According to DD-RSH-CAM, ZrRb$_{2}$Cl$_{4}$Br$_{2}$ in I4/m, #87 has a calculated smallest direct gap of 6.629 eV. In the lab, ZrRb2Cl4Br2 (alloy, Fm-3m) shows an optical gap of 3.78 eV (optical band gap). According to TASK, MgZn4Se2Te3 in R3m (-1% uniaxial strain along [1-100]) has a calculated smallest direct gap of 1.924 eV. According to B1WC, S in Cmcm, #63 has a calculated smallest direct gap of 2.223 eV. At the HSE06 level, ThSrCl$_{6}$ in R-3, #148 (strained +0.75% in shear between [11-20] and [0001]) (remark: doubtful: the k-points may have missed a band edge, or a crossing of bands) shows a calculated smallest direct gap of 6.720 eV. According to HISS+SOC, Cd4ZnS4Se in R3m (+1.2% biaxial strain in the (0001) plane) has a calculated smallest direct gap of 2.434 eV. According to HSE06, RbHI2 in C2/c (on the lattice of CsHI2) has a calculated smallest direct gap of 4.899 eV. At the PBEsol+D3 level, Ga2TeSe in R3m shows a calculated smallest direct gap of 0.244 eV. Experiment gives GaTe0.5Se0.5 (alloy, monoclinic, C2/m) a band gap of 1.8 eV (nanostructure, photoluminescence). According to PBEsol, VCu$_{2}$KO$_{4}$ in I-42m, #121 has a calculated smallest direct gap of 0.557 eV. According to HSE06, BaBeGeO4 in Cm (on the lattice of BaBeSiO4) has a calculated smallest direct gap of 6.018 eV. According to HSE06, IrNaSSe in R3m, #160 has a calculated smallest direct gap of 1.935 eV. According to r2SCAN, Ga$_{3}$BSb$_{4}$ in P-4m2, #115 (remark: doubtful: the gap is so narrow that the bands may be crossed or inverted) has a calculated smallest direct gap of 0.111 eV. According to HSE06, Ga4NP2As in I-42m (+5.4% shear strain between [110] and [001]) has a calculated smallest direct gap of 1.337 eV, an energy relative to the unstrained cell of 13.53 meV/atom and a shear stress of 4.407 GPa. At the HSE06 level, GaSc$_{4}$YN$_{6}$ in Pmmm, #47 shows a calculated smallest direct gap of 1.315 eV. According to HSE06, Mg2Cd5Se2Te5 in R3m has a calculated smallest direct gap of 1.299 eV. At the HSE06 level, Rb2InLuS4 in P2/m (on the lattice of Rb2InScS4) shows a calculated smallest direct gap of 2.683 eV. At the B3LYP level, GeS$_{2}$ in Fdd2, #43 shows a calculated smallest direct gap of 4.016 eV. According to PBEsol, Ge$_{5}$C$_{3}$ in I-42m, #121 has a calculated smallest direct gap of 0.203 eV. According to r2SCANh, Sb$_{2}$Se$_{2}$Te in R-3m, #166 (uniaxial strain ε = -2% along [0001]) has a calculated smallest direct gap of 0.568 eV. At the rMGGAC level, MgAs$_{2}$O$_{6}$ in P-31m, #162 (uniaxial strain ε = -2.4% along [11-20]) shows a calculated smallest direct gap of 4.970 eV. According to mBJ, Li$_{2}$O in Pnma, #62 has a calculated smallest direct gap of 7.707 eV. At the PBEsol level, Ga$_{3}$P$_{2}$As in P3m1, #156 shows a calculated smallest direct gap of 1.170 eV. At the PBEsol level, GaNaO$_{2}$ in R-3m, #166 (biaxial ε$_{∥}$ = +1%, (0001) plane) shows a calculated smallest direct gap of 3.257 eV. According to WC, Ag$_{3}$ScAs$_{2}$O$_{8}$ in C2/m, #12 (under an applied pressure of 2 GPa) has a calculated smallest direct gap of 1.193 eV. At the DD-r2SCANH level, AuAgY$_{2}$Ba$_{2}$Se$_{2}$Te$_{4}$ in Amm2, #38 shows a calculated smallest direct gap of 1.987 eV.